Formula  Space group  Case  experiment  Method  Remark  Highest zone-center phonon [cm-1]
IrInS  Pmn21, no. 31  -  -  PET-OMat-S (machine-learned potential)  without LO-TO splitting  367
CaPtSe6  P-1, no. 2  -  -  GGA-PBEsol  without LO-TO splitting  250
BaCaAs2  P-6m2  +2% uniaxial strain along [1-100]  -  GGA-PBEsol  without LO-TO splitting  221
La3CuSnSe7  P63, no. 173  -  -  PET-MAD-S 1.6+D3(BJ) (machine-learned potential)  without LO-TO splitting  257
beta-SrGeP2O8  -  -  -  GGA-PBEsol  without LO-TO splitting  1179
LiHg2BSe4  I-4  -1.5% biaxial strain in the (001) plane  -  PBE0  without LO-TO splitting  597
HfZr3Cu2  P4mm, no. 99  using the HfZr3Au2 cell parameters  -  GGA-PBEsol  without LO-TO splitting  179
Rb2HgSe2  I4/mmm, no. 139  -  -  PET-OMat-S (machine-learned potential)  without LO-TO splitting  248
CrB-type CaSi  Cmcm  -3% uniaxial strain along [100]  CaSi (Cmcm): highest zone-centre phonon = 355.9 cm⁻¹ (film, micro-Raman at room temperature)  BEEF-vdW  without LO-TO splitting  363
Au3GeBi2  I4/mmm, no. 139  -  -  SevenNet-0 (machine-learned potential)  doubtful: it relaxed to a cell whose proportions differ from the given one's by over 8%; without LO-TO splitting  200
CuMg3Zn2  Amm2, no. 38  using the AgMg3Zn2 cell parameters  -  GGA-PBEsol  without LO-TO splitting  301
MgMo2S4  Fd-3m, no. 227  -  -  GGA-PBEsol  without LO-TO splitting  436
TaNbSiC3  P3m1, no. 156  -  -  r²SCAN  without LO-TO splitting  731
Hf2S  P63/mmc, no. 194  (0001) biaxial strain, ε = -0.75%  -  MACE-MPA-0 (machine-learned potential)  without LO-TO splitting  277
delafossite ScCuO2  R-3m  +1.5% biaxial strain in the (11-20) plane, other dimensions held  -  HSE  without LO-TO splitting  668
Ga3BNP3  Amm2, no. 38  -  -  GGA-PBEsol  without LO-TO splitting  734